GGA-PBEsol predicts that MnNbPt2 (P4/mmm) has a softest optical mode frequency at q = 0 (negative if unstable) of 90.76 cm⁻¹. rVV10 predicts that Ag2HfI6 (R-3) has a softest optical mode frequency at q = 0 (negative if unstable) of 16.75 cm⁻¹. GGA-PBEsol predicts that Nb4ZnGeC2 (P-6m2) has a softest optical mode frequency at q = 0 (negative if unstable) of 82.70 cm⁻¹, a basal-plane resistivity due to electron-phonon scattering at room temperature of 54.13 μΩ-cm, a c-axis resistivity due to electron-phonon scattering at room temperature of 106.8 μΩ-cm, an EPC constant λ of 0.553 and an electronic mean free path at room temperature of 3.694 nm. CHGNet 0.3.0 (machine-learned potential) predicts that Ba2RuZnO6 (Fm-3m) (-1% uniaxial strain along [111]) (remark: not the ground state) has a softest optical mode frequency at q = 0 (negative if unstable) of -72.77 cm⁻¹. HSE06 hybrid DFT gives Ag₅Sn (#189) (-1% isotropic strain within the (0001) plane) a softest optical mode frequency at q = 0 (negative if unstable) of 61.90 cm⁻¹. r2SCAN meta-GGA gives K₃TaS₄ (#217) a softest optical mode frequency at q = 0 (negative if unstable) of 51.38 cm⁻¹, an ε∞ (isotropic average) of 3.554, a mean long-wavelength refractive index of 1.885 and a birefringence (ne − no) of 0.000. GGA-PBEsol predicts that LaCo₂Ge₂ (#139) has a softest optical mode frequency at q = 0 (negative if unstable) of 131.0 cm⁻¹. r2SCAN meta-GGA gives MgYAu₂Cd₂ (#164) (+1.5% isotropic strain within the (0001) plane) a softest optical mode frequency at q = 0 (negative if unstable) of 48.27 cm⁻¹. HSE06 hybrid DFT predicts that ScPdSn (#216) has a softest optical mode frequency at q = 0 (negative if unstable) of 147.5 cm⁻¹. r2SCAN meta-GGA gives TiNb₂Co (#44) a softest optical mode frequency at q = 0 (negative if unstable) of 137.0 cm⁻¹. GGA-PBEsol predicts that YGa (#63) has a softest optical mode frequency at q = 0 (negative if unstable) of 98.38 cm⁻¹. rev-vdW-DF2 gives GaS (gallium(II) sulfide) (#166) a softest optical mode frequency at q = 0 (negative if unstable) of 73.56 cm⁻¹, a lattice thermal conductivity at room temperature, averaged over x, y and z of 19.30 W/(m K), a lattice thermal conductivity κ⊥ (normal to c) at room temperature of 27.76 W/(m K), a lattice thermal conductivity parallel to c (300 K) of 2.392 W/(m K) and a direction-averaged lattice contribution to the thermal conductivity at room temperature with every element isotopically pure of 20.24 W/(m K). Experimentally, GaS (P63/mmc) has a thermal conductivity of 10 W/(m K) (single crystal, in the basal plane, 295 K, steady-state heat flow). r²SCAN+rVV10 gives Ge₂Bi₂S₂Te₃ (#160) a softest optical mode frequency at q = 0 (negative if unstable) of 30.03 cm⁻¹. rVV10 gives CaVBr₅Cl (#1) a softest optical mode frequency at q = 0 (negative if unstable) of 22.06 cm⁻¹. r²SCAN+rVV10 predicts that In2SnCl2Br2 (C2/m) has a softest optical mode frequency at q = 0 (negative if unstable) of -45.89 cm⁻¹. r2SCAN meta-GGA gives MnOsAl (#129) a softest optical mode frequency at q = 0 (negative if unstable) of 129.5 cm⁻¹.